{"compound": "monoclinic Mg3SnGe5P6", "space_group": "Cm", "method": "PET-OMat-S (machine-learned potential)", "mean atomic volume [Å3/atom]": 19.9}
{"compound": "rhombohedral ordered Sn0.4Si0.2Ge0.4", "space_group": "R3m", "method": "GFN1-xTB (tight binding)", "mean atomic volume [Å3/atom]": 27.3}
{"compound": "tetragonal Co5Ru4", "space_group": "I4/mmm", "method": "PET-OMat-S (machine-learned potential)", "mean atomic volume [Å3/atom]": 12.0}
{"compound": "Au2SnS2Se", "space_group": "Cmc21", "method": "BEEF-vdW", "remark": "doubtful: it relaxed to a cell whose proportions differ from the given one's by over 8%", "mean atomic volume [Å3/atom]": 30.6}
{"compound": "wurtzite InAs", "space_group": "P63mc", "system": "+2% uniaxial strain along [0001]", "method": "PBE0", "remark": "doubtful: the result may have an error that comes from the set-up or the analysis", "mean atomic volume [Å3/atom]": 28.6, "experimental value": "unstrained InAs (F-43m): volume = 27.79 Å³/atom (diffraction)"}
{"compound": "tetragonal dinickel boride (Ni2B)", "space_group": "I4/mcm", "system": "uniaxial strain ε = -0.5% along [001]", "method": "r2SCAN", "mean atomic volume [Å3/atom]": 8.5, "experimental value": "unstrained Ni2B (I4/mcm): volume = 8.82 Å³/atom (diffraction)"}
{"compound": "tetragonal Co4Ga3Sn", "space_group": "P4/mmm", "system": "uniaxial strain ε = +0.75% along [100]", "method": "PBEsol", "mean atomic volume [Å3/atom]": 12.3}
{"compound": "hexagonal iron monoboride (FeB)", "space_group": "P-6m2", "method": "r2SCAN", "mean atomic volume [Å3/atom]": 8.0, "experimental value": "FeB (Pnma): volume = 8.23 Å³/atom (300 K, diffraction)"}
{"compound": "monoclinic B2SbAs", "space_group": "Cm", "system": "uniaxial strain ε = +2% along [100]", "method": "PET-OMAD-S (machine-learned potential)", "mean atomic volume [Å3/atom]": 15.8}
{"compound": "monoclinic AlCuSSe", "space_group": "C2/m", "method": "PBEsol", "mean atomic volume [Å3/atom]": 18.0}
{"compound": "orthorhombic bismuth telluride (Bi2Te3)", "space_group": "Fdd2", "system": "+1% equibiaxial strain in (100)", "method": "GFN1-xTB (tight binding)", "remark": "doubtful: it relaxed to a cell whose proportions differ from the given one's by over 8%", "mean atomic volume [Å3/atom]": 29.2, "experimental value": "unstrained Bi2Te3 (R-3m): volume = 33.95 Å³/atom (diffraction)"}
{"compound": "Rb2CdPbTe4", "space_group": "I-42m", "method": "PET-OMat-S (machine-learned potential)", "mean atomic volume [Å3/atom]": 39.2}